Computed values

Tb5Gd3Ni2Ag2 (space group F-43m) was studied in PBE+U, where its volume equals 25 Å³ per atom.
Within PBE+rVV10L, 2H-WTe$_{2}$ (space group P6$_{3}$/mmc) (-4.5% biaxial strain in the (0001) plane) is found to have a volume of 24 Å³ per atom.
Within MACE-MPA-0 (machine-learned potential), HfPt7Si8 (space group Pm) is found to have a volume of 16 Å³ per atom.
Within GGA-PBE, 4H-Si is found to have a volume of 20 Å³ per atom. In the lab, Si (Fd-3m) shows a volume of 20.02 Å³/atom (298 K, diffraction).
Within PET-MAD-S 1.6 (machine-learned potential), Ca$_{2}$Si$_{3}$C (space group R32) (-2.4% uniaxial strain along [1-100]) is found to have a volume of 18 Å³ per atom.
Li$_{2}$BaMgP$_{2}$O$_{8}$ (space group P$\bar{3}$m1) was studied in GGA-PBEsol, where its volume equals 12 Å³ per atom.
Within GGA-PBEsol, In$_{2}$ScAlN$_{4}$ (space group Pm) is found to have a volume of 14 Å³ per atom.
Within GGA-PBEsol, Y4As2S3 (space group P-6m2) is found to have a volume of 25 Å³ per atom.
Within GGA-PBEsol, InB2N3 (space group C2/m) is found to have a volume of 12 Å³ per atom.
TiSiN$_{2}$O (space group Cc) (-1.2% biaxial strain in the (010) plane) was studied in MACE-MPA-0 (machine-learned potential), where its volume equals 14 Å³ per atom.
GaAlNP (space group R3m) was studied in GGA-PBE, where its volume equals 16 Å³ per atom.
CuPt-ordered Ga$_{2}$PAs (space group R3m) was studied in GGA-PBEsol, where its volume equals 21 Å³ per atom.
Within PET-MAD-S 1.6 (machine-learned potential), ScBiO$_{3}$ (space group Cc) (remark: doubtful) is found to have a volume of 14 Å³ per atom. Experiment gives ScBiO3 (C2) a volume of 13.73 Å³/atom (diffraction).
Within PBE+D3(BJ), ZrSnS2Se2 (space group P3m1) is found to have a volume of 24 Å³ per atom.
Within r²SCAN, TaVO5 (space group P21/m) (at 20 GPa) is found to have a volume of 12 Å³ per atom. In experiments on TaVO5 (Pnma) at ambient pressure, the volume is 16.19 Å³/atom (diffraction).
Within r²SCAN, Cs$_{2}$HgPBr$_{6}$ (space group P4/mmm) is found to have a volume of 33 Å³ per atom.